r2SCAN predicts that Zn2SiO4 (I-42d) has a volume of 11.3 Å³/atom. Measurements on Zn2SiO4 (R-3) find a volume of 12.52 Å³/atom (diffraction).
r2SCAN gives face-centered cubic Ir a volume of 14.2 Å³/atom. In experiments on it, the volume is 14.15 Å³/atom (diffraction).
r2SCAN+U predicts that trigonal Sc6CoCu5O13 (P3m1, No. 156) has a volume of 12.4 Å³/atom.
r2SCAN predicts that triclinic Zr3HfO8 (P-1, No. 2) has a volume of 11.7 Å³/atom.
r2SCAN predicts that orthorhombic PdSi6 (Pmm2, No. 25) has a volume of 19.3 Å³/atom.
r2SCAN+U predicts that tetragonal MnFeO5P (P4122, No. 91) has a volume of 11.5 Å³/atom.
r2SCAN+rVV10 gives Mo13P3N12 (P-62m) (no spin) a volume of 11.1 Å³/atom.
r2SCAN predicts that orthorhombic Mn6NbTa2Ti3Ge5Si (Amm2, No. 38) has a volume of 15.1 Å³/atom.
r2SCAN+rVV10 predicts that chalcopyrite SnMgSb2 has a volume of 34.3 Å³/atom.
r2SCAN+rVV10 gives trigonal GaNi3As3 (P3m1, No. 156) a volume of 15.0 Å³/atom.
r2SCAN predicts that rhombohedral Sc3SrAs3 (R-3c, No. 167) has a volume of 22.8 Å³/atom.
r2SCAN+rVV10 predicts that RuSnSi2As5 (Pca21) has a volume of 20.5 Å³/atom.
r2SCAN predicts that V12Cu3Ga5N4 (R3) has a volume of 11.5 Å³/atom.
r2SCAN predicts that NaNbTe2 (R-3m) has a volume of 27.2 Å³/atom.
r2SCAN+U predicts that tetragonal BeCu2O3 (I-4m2, No. 119) has a volume of 9.4 Å³/atom.
r2SCAN+U+rVV10 gives CrTiF8 (P-1) a volume of 12.0 Å³/atom.